Simulation summary

ZrTiS4 in P-3m1, -1.2% biaxial strain in the (0001) plane by LDA (remark: without LO-TO splitting) => highest phonon wavenumber at q = 0 (without LO–TO splitting) 386 cm^-1
Ba2TiPbO6 in Amm2 by MACE-MPA-0 (machine-learned potential) (remark: without LO-TO splitting) => highest phonon wavenumber at q = 0 (without LO–TO splitting) 662 cm^-1
CsKCa2As2 in Pmmm by PET-MAD-S 1.6 (machine-learned potential) (remark: without LO-TO splitting) => highest phonon wavenumber at q = 0 (without LO–TO splitting) 208 cm^-1
K2TiF6 in P-3m1 by PBEsol (remark: without LO-TO splitting) => highest phonon wavenumber at q = 0 (without LO–TO splitting) 591 cm^-1 [experiment: highest zone-centre phonon = 614 cm⁻¹ (trigonal, powder, Raman and INS)]
AgO in P4_2/mmc, (001)-plane biaxial strain: -1.6% by r²SCAN (remark: without LO-TO splitting) => highest phonon wavenumber at q = 0 (without LO–TO splitting) 475 cm^-1
NaAlSi in P4/nmm, -1% biaxial strain in the (110) plane by PBE (remark: without LO-TO splitting) => highest phonon wavenumber at q = 0 (without LO–TO splitting) 397 cm^-1
Ca3NSb in Pm-3m by PBE (remark: without LO-TO splitting) => highest phonon wavenumber at q = 0 (without LO–TO splitting) 306 cm^-1
PdCoSi4 in P4/mmm, biaxially strained by +2.25% in the (001) plane, cell otherwise fixed by PBEsol (remark: without LO-TO splitting) => highest phonon wavenumber at q = 0 (without LO–TO splitting) 369 cm^-1
marcasite-type OsSb2 by r²SCAN (remark: without LO-TO splitting) => highest phonon wavenumber at q = 0 (without LO–TO splitting) 234 cm^-1
rock-salt LiCl in Fm-3m, +1% uniaxial strain along [111] by PBE (remark: without LO-TO splitting) => highest phonon wavenumber at q = 0 (without LO–TO splitting) 174 cm^-1 [experiment: LiCl (Fm-3m): highest zone-centre phonon = 201 cm⁻¹ (film, far-infrared transmission)]
AuPd2NiSi4 in Pm by MACE-MPA-0 (machine-learned potential) (remark: without LO-TO splitting) => highest phonon wavenumber at q = 0 (without LO–TO splitting) 347 cm^-1
BaSrP4O12 in P2/m by MACE-MPA-0+D3(BJ) (machine-learned potential) (remark: without LO-TO splitting) => highest phonon wavenumber at q = 0 (without LO–TO splitting) 903 cm^-1
CrMoN3F3 in Cm by PET-OMat-S (machine-learned potential) (remark: without LO-TO splitting) => highest phonon wavenumber at q = 0 (without LO–TO splitting) 903 cm^-1
TiYAl2O6 in Imm2 by MACE-MPA-0+D3(BJ) (machine-learned potential) (remark: without LO-TO splitting) => highest phonon wavenumber at q = 0 (without LO–TO splitting) 781 cm^-1
ordered W0.5Mo0.5S2, ultrathin sheet, +1% in-plane biaxial strain by GFN1-xTB (tight binding) (remark: without LO-TO splitting) => highest phonon wavenumber at q = 0 (without LO–TO splitting) 427 cm^-1
BTaC2 in P63mc by PBEsol (remark: without LO-TO splitting) => highest phonon wavenumber at q = 0 (without LO–TO splitting) 857 cm^-1
WO3 in Pm-3m by PET-OMat-S (machine-learned potential) (remark: without LO-TO splitting) => highest phonon wavenumber at q = 0 (without LO–TO splitting) 621 cm^-1
half-Heusler LuNiSb in F-43m by LDA (remark: without LO-TO splitting) => highest phonon wavenumber at q = 0 (without LO–TO splitting) 203 cm^-1
GaBAs2 in R3m, (10-10)-plane biaxial strain: -1% by CHGNet 0.3.0 (machine-learned potential) (remark: without LO-TO splitting) => highest phonon wavenumber at q = 0 (without LO–TO splitting) 476 cm^-1
SbGa2As3 in P3m1 by LDA (remark: without LO-TO splitting) => highest phonon wavenumber at q = 0 (without LO–TO splitting) 277 cm^-1
norsethite BaMgC2O6 in R-3m by PBE (remark: without LO-TO splitting) => highest phonon wavenumber at q = 0 (without LO–TO splitting) 1419 cm^-1
GeS, ultrathin sheet, -0.75% uniaxial strain along the shortest lattice vector by SevenNet-0 (machine-learned potential) (remark: without LO-TO splitting) => highest phonon wavenumber at q = 0 (without LO–TO splitting) 226 cm^-1
WP in P-6m2, (0001)-plane biaxial strain: +3% by PBEsol (remark: without LO-TO splitting) => highest phonon wavenumber at q = 0 (without LO–TO splitting) 391 cm^-1
InGaPSb in Pmm2 by PBE (remark: without LO-TO splitting) => highest phonon wavenumber at q = 0 (without LO–TO splitting) 288 cm^-1